Simulation summary

Task: estimate the GGA-PBEsol result for Ga$_6$PAs$_2$Sb$_3$ (P3m1).
Answer: shear modulus (Hill average) 36.25 GPa, Young's modulus (Hill average) 90.54 GPa, elastic constant C11 113.7 GPa, elastic constant C12 35.47 GPa, elastic constant C13 29.37 GPa and elastic constant C33 125.2 GPa

Task: estimate the MACE-MPA-0 (machine-learned potential) result for Ta$_2$NbN$_3$ (P$\bar{6}$).
Answer: shear modulus (Hill average) 99.37 GPa, Young's modulus (Hill average) 273.1 GPa, elastic constant C11 485.8 GPa, elastic constant C12 319.6 GPa, elastic constant C13 266.6 GPa and elastic constant C33 581.9 GPa

Task: estimate the rigid-ion Morse (force field) result for ordered CaZr$_{0.5}$Ti$_{0.5}$O$_3$ (P4/mmm).
Answer: shear modulus (Hill average) 101.4 GPa, Young's modulus (Hill average) 256.2 GPa, elastic constant C11 372.3 GPa, elastic constant C12 80.07 GPa, elastic constant C13 87.51 GPa and elastic constant C33 370.4 GPa

As measured, Fe (Fm-3m) has a Young's modulus of 120 GPa (austenite (fcc), 1185 K, dynamic technique), a C11 of 154 GPa (γ (fcc), single crystal, 1428 K, adiabatic, approximate), a C12 of 122 GPa (γ (fcc), single crystal, 1428 K, adiabatic, approximate) and a C44 of 77 GPa (γ (fcc), single crystal, 1428 K, adiabatic, approximate). As measured, Fe (Im-3m) has a Poisson's ratio of 0.29 (polycrystal, 295 K). As measured, Fe (α, Im-3m) has a shear modulus of 81.4 GPa.
Task: estimate the GGA-PBEsol result for austenite (Fe) (remark: not the ground state; doubtful).
Answer: shear modulus (Hill average) 189.3 GPa, Young's modulus (Hill average) 474.7 GPa, elastic constant C11 471.7 GPa, elastic constant C12 245.6 GPa, elastic constant C44 267.5 GPa and Poisson's ratio (Hill average) 0.254

Q: What does MACE-MPA-0 (machine-learned potential) give for NbCrCSi (P4/mmm)?
A: The shear modulus (Hill average) is 54.01 GPa, the Young's modulus (Hill average) is 141.6 GPa, the elastic constant C11 is 321.0 GPa, the elastic constant C12 is 226.4 GPa, the elastic constant C13 is 5.26 GPa and the elastic constant C33 is 169.5 GPa.

Task: estimate the PET-OMat-S+D3(BJ) (machine-learned potential) result for InGa3P4 (P-4m2).
Answer: shear modulus (Hill average) 42.11 GPa, Young's modulus (Hill average) 106.7 GPa, elastic constant C11 140.8 GPa, elastic constant C12 29.30 GPa, elastic constant C13 57.34 GPa and elastic constant C33 115.2 GPa

Task: estimate the GGA-PBE result for PbHfO$_2$S (P4/mmm) (at 3 GPa).
Answer: shear modulus (Hill average) 65.27 GPa, Young's modulus (Hill average) 167.9 GPa, elastic constant C11 329.3 GPa, elastic constant C12 110.6 GPa and elastic constant C13 40.39 GPa

Q: What does SevenNet-0 (machine-learned potential) give for ordered Ga$_{0.25}$Al$_{0.75}$As (Pmm2)?
A: The shear modulus (Hill average) is 32.36 GPa, the Young's modulus (Hill average) is 83.34 GPa, the Poisson's ratio (Hill average) is 0.288, the Vickers hardness (empirical estimate) is 4.886 GPa, the longitudinal speed of sound in a polycrystal is 5.234 km/s and the transverse speed of sound in a polycrystal is 2.857 km/s.

Task: estimate the DFT-LDA result for cubic KAlO$_2$.
Answer: shear modulus (Hill average) 34.39 GPa, Young's modulus (Hill average) 92.65 GPa, elastic constant C11 113.1 GPa, elastic constant C12 95.12 GPa and elastic constant C44 76.71 GPa

Q: What does PET-OMat-S (machine-learned potential) give for Co2PAs (P-6m2)?
A: The shear modulus (Hill average) is 65.23 GPa, the Young's modulus (Hill average) is 174.5 GPa, the elastic constant C11 is 247.2 GPa, the elastic constant C12 is 159.1 GPa, the elastic constant C13 is 133.0 GPa and the elastic constant C33 is 268.1 GPa.

Measurements on AlN (P63mc) find a shear modulus of 137 GPa (ceramic, 298 K), a Young's modulus of 320 GPa (ceramic, hot isostatically pressed), a C11 of 410 GPa (wurtzite, 300 K), a C12 of 140 GPa, a C13 of 100 GPa (wurtzite, 300 K) and a C33 of 395 GPa (hexagonal, single crystal, 298 K).
Task: estimate the MEAM (force field) result for w-AlN.
Answer: shear modulus (Hill average) 70.18 GPa, Young's modulus (Hill average) 191.6 GPa, elastic constant C11 328.1 GPa, elastic constant C12 202.7 GPa, elastic constant C13 176.5 GPa and elastic constant C33 358.4 GPa

Task: estimate the PET-MAD-S 1.6 (machine-learned potential) result for fluorite-type PtGa$_2$ (on the lattice of PtAl2).
Answer: shear modulus (Hill average) 8.17 GPa, Young's modulus (Hill average) 23.94 GPa, elastic constant C11 127.9 GPa, elastic constant C12 106.2 GPa and elastic constant C44 6.74 GPa

Task: estimate the PET-MAD-S 1.6 (machine-learned potential) result for TaHf$_2$C$_3$ (P$\bar{3}$m1).
Answer: shear modulus (Hill average) 162.7 GPa, Young's modulus (Hill average) 396.2 GPa, elastic constant C11 445.5 GPa, elastic constant C12 117.1 GPa, elastic constant C13 144.9 GPa and elastic constant C33 399.6 GPa

Task: estimate the PET-MAD-S 1.6 (machine-learned potential) result for InGa2P2As (Imm2).
Answer: shear modulus (Hill average) 39.84 GPa and Young's modulus (Hill average) 100.2 GPa

Task: estimate the PET-OMat-S (machine-learned potential) result for MnFeCo$_3$Pd$_3$ (P4mm).
Answer: shear modulus (Hill average) 63.58 GPa, Young's modulus (Hill average) 165.9 GPa, elastic constant C11 185.4 GPa, elastic constant C12 103.3 GPa, elastic constant C13 127.2 GPa and elastic constant C33 196.2 GPa

Task: estimate the MACE-MPA-0 (machine-learned potential) result for Ca$_2$GeO$_4$ (P2$_1$/c) (on the lattice of Ca2SiO4).
Answer: shear modulus (Hill average) 37.76 GPa, Young's modulus (Hill average) 100.7 GPa, Poisson's ratio (Hill average) 0.333, longitudinal speed of sound in a polycrystal 6.407 km/s, transverse speed of sound in a polycrystal 3.206 km/s and elastic Debye temperature 444.2 K

Task: estimate the PET-OMat-S (machine-learned potential) result for Mn6AgAlC2 (P4/mmm).
Answer: shear modulus (Hill average) 73.98 GPa, Young's modulus (Hill average) 188.6 GPa, elastic constant C11 264.8 GPa, elastic constant C12 74.98 GPa, elastic constant C13 80.66 GPa and elastic constant C33 254.2 GPa

Measurements on ZnO (P63mc) find a Young's modulus of 125 GPa (polycrystal, 298 K). Measurements on ZnO (wurtzite, P63mc) find a shear modulus of 43 GPa (Voigt average from measured single-crystal stiffnesses).
Task: estimate the r²SCAN result for zinc-blende ZnO.
Answer: shear modulus (Hill average) 40.46 GPa, Young's modulus (Hill average) 111.3 GPa and energy relative to the wurtzite structure 9.07 meV/atom

Task: estimate the GGA-PBE result for Cs$_2$AgLaCl$_6$ (Fm$\bar{3}$m).
Answer: shear modulus (Hill average) 6.10 GPa, Young's modulus (Hill average) 16.74 GPa, elastic constant C11 29.40 GPa, elastic constant C12 17.96 GPa and elastic constant C44 6.37 GPa

Q: What does SevenNet-0 (machine-learned potential) give for IrO2 (Fm-3m) (on the lattice of HfO2)?
A: The shear modulus (Hill average) is 68.60 GPa, the Young's modulus (Hill average) is 185.3 GPa, the elastic constant C11 is 355.8 GPa, the elastic constant C12 is 133.0 GPa, the elastic constant C44 is 49.05 GPa and the Poisson's ratio (Hill average) is 0.351.

Q: What does SevenNet-l3i5 (machine-learned potential) give for NbCrC (P3m1)?
A: The shear modulus (Hill average) is 50.95 GPa, the Young's modulus (Hill average) is 141.5 GPa, the elastic constant C11 is 273.9 GPa, the elastic constant C12 is 155.2 GPa, the elastic constant C13 is 180.7 GPa and the elastic constant C33 is 342.3 GPa.

Task: estimate the GGA-PBE result for ordered GaP$_{0.5}$As$_{0.25}$Sb$_{0.25}$ (Amm2) (on the lattice of In4P2AsSb).
Answer: shear modulus (Hill average) 26.08 GPa, Young's modulus (Hill average) 51.40 GPa, Poisson's ratio (Hill average) -0.015, longitudinal speed of sound in a polycrystal 3.694 km/s, transverse speed of sound in a polycrystal 2.631 km/s and elastic Debye temperature 274.2 K

Task: estimate the PET-OMAD-S (machine-learned potential) result for Hf$_2$Ti$_2$CN$_3$ (R3m).
Answer: shear modulus (Hill average) 163.7 GPa, Young's modulus (Hill average) 403.7 GPa, elastic constant C11 461.9 GPa, elastic constant C12 136.9 GPa, elastic constant C13 160.5 GPa and elastic constant C33 425.4 GPa

Task: estimate the PET-OMat-S (machine-learned potential) result for TlAlPAs (Pmn2$_1$).
Answer: shear modulus (Hill average) 26.40 GPa, Young's modulus (Hill average) 68.55 GPa, Poisson's ratio (Hill average) 0.298, longitudinal speed of sound in a polycrystal 4.097 km/s, transverse speed of sound in a polycrystal 2.197 km/s and elastic Debye temperature 247.9 K